Calculated properties

Task: estimate the B1WC result for TiHf₂S₃Se₃ in P3m1.
Answer: calculated band gap 0.98 eV

Task: estimate the evGW0@r2SCAN result for Ga₃ScZn₂O₈ in R3̄m.
Answer: calculated band gap 4.93 eV

Task: estimate the LAK result for NaSr2AcTe2Se2 in P2/m.
Answer: calculated band gap 1.90 eV

Task: estimate the HSE06 result for AlScBi₂O₆ in R3 (-0.75% biaxial strain in the (0001) plane).
Answer: calculated band gap 4.13 eV

Task: estimate the DD-r2SCANH result for orthorhombic BaSi₂ (+1.5% uniaxial strain along [001], other dimensions held).
Answer: calculated band gap 1.44 eV
Measurements on unstrained BaSi2 (Pnma) find a band gap of 1.24 eV (diffuse reflectance).

Task: estimate the HSE12+SOC result for B19 WIr in Pmma (-2.25% biaxial strain in the (010) plane).
Answer: calculated band gap 0.00 eV

Q: What does LDA give for Sn₇S₅Se₂ in R3̄m (on the lattice of Pb7S5Se2)?
A: The calculated band gap is 0.00 eV.

Q: What does HSE06+D3(BJ) give for Ga₂InTe₂Se in Cm?
A: The calculated band gap is 1.58 eV.